Simulation summary

Ca<sub>3</sub>Zn<sub>4</sub>Al<sub>2</sub> [No. 12]
functional: r²SCAN
mean Bader charge (Ca): 1.35 e
mean Bader charge (Zn): -1.05 e
mean Bader charge (Al): 0.07 e

Ti<sub>4</sub>Rh<sub>3</sub>Pd<sub>2</sub> [No. 12]
functional: r²SCAN
reflectance (450 nm): 54 %
reflectance (550 nm): 53 %
reflectance (633 nm): 52 %
reflectance (650 nm): 52 %

ZnTiO3 [Cmc21]
functional: r²SCAN
volume: 10.5 Å³/atom

BaPdPtGa<sub>2</sub> [No. 129]
functional: r²SCAN
volume: 21.1 Å³/atom

Ba<sub>2</sub>ZnSn [No. 11]
functional: r²SCAN
shear modulus: 14.0 GPa
Young's modulus: 35.1 GPa
Poisson ratio: 0.26
density: 4.97 g/cm³
hydrostatic bulk modulus: 23.8 GPa
universal anisotropy index: 0.57

K<sub>4</sub>Ti<sub>4</sub>OI<sub>12</sub> [No. 8]
functional: r²SCAN+U+rVV10
electron effective mass: 38.00 m_e

Ca2La4Ti5O18 [R-3m]
functional: r²SCAN
distance to the next valence band: 0.00 eV

C7H7ClN2O3 [C2/c]
functional: r²SCAN+rVV10 shifted to the HSE06 gap
onset of direct absorption at 1 per μm: 3.15 eV
theoretical onset above band gap: 0.04 eV
onset of direct absorption at 10 per μm: 3.94 eV
direct absorption at 589 nm: 0.00 per μm
efficiency of an ideal solar cell 0.5 μm thick by direct absorption: 3.1 %

CaNiGe2O6 [C2/c]
functional: HSE
sizes of the largest moments within atomic spheres (Ni): 1.73 μB
measured: ordered moment 2.09 μB (for Ni, 1.4 K, neutron powder diffraction)

ScCo<sub>5</sub>P<sub>3</sub> [No. 62]
functional: r²SCAN
formation energy: -0.79 eV/atom

La2RhIn3 [Pmm2]
functional: r²SCAN
electrons per atom (filled shells, La 5d): 2.1
band centre from the Fermi level (filled shells, La 5d): -2.02 eV
electrons per atom (filled shells, La 4f): 0.2
band centre from the Fermi level (filled shells, La 4f): -1.27 eV
electrons per atom (filled shells, Rh 4d): 8.4
band centre from the Fermi level (filled shells, Rh 4d): -1.93 eV

Sc<sub>4</sub>Ru<sub>3</sub>Si [No. 123]
functional: r²SCAN
width of hyperbolic range: 0.08 eV
mean interband ε2 from 800 to 2500 nm: 19